Simulation summary

| Compound | Symmetry | Method | Bulk modulus K [GPa] | measured |
|---|---|---|---|---|
| Hg4ZnTe5 | R3m | r2SCAN+rVV10 | 44 | - |
| Sc6ZrS8 | Fm-3m | DFT-r2SCAN | 95 | - |
| BaSm2CoO5 | Immm | r2SCAN+U | 136 | - |
| antimony(III) phosphate (SbPO4) | P2_1/m | r2SCAN+rVV10 | 46 | bulk modulus = 36 GPa (monoclinic layered, 300 K, high-pressure powder XRD) |
| NaSc2S3 | P-3m1 | DFT-r2SCAN | 68 | - |
| BaNi5Sb3 | Cmcm | DFT-r2SCAN | 106 | - |
| AgMgGaSe3 | Cm | r2SCAN+rVV10 | 56 | - |
| InBi2Te | P4/mmm | r2SCAN+rVV10 | 50 | - |